1T-SiTe2 (space group P-3m1, No. 164), Si-site Pd, 1/9 substitution
functional: HSE
remark: doubtful: it includes the strain energy of another functional's geometry
substitution energy: -1.8 eV

Au8AgZn6, (0001) film, about 11 Å thick (on the ordered crystal's own axes)
functional: HSE
theoretical band gap: 0.0 eV

Rh4YMgSb2 (space group R-3m, No. 166)
functional: GGA-PBEsol
remark: without LO-TO splitting
top optical phonon: 380 cm-1

AlBaBO3F2 (space group P-62c, No. 190), O-site P, 1/18 substitution
functional: RS-DDH
remark: doubtful
theoretical widest gap near the Fermi level: 4.067 eV
experiment: undoped AlBaBO3F2 (P-62c): optical gap 7.52 eV (UV absorption edge)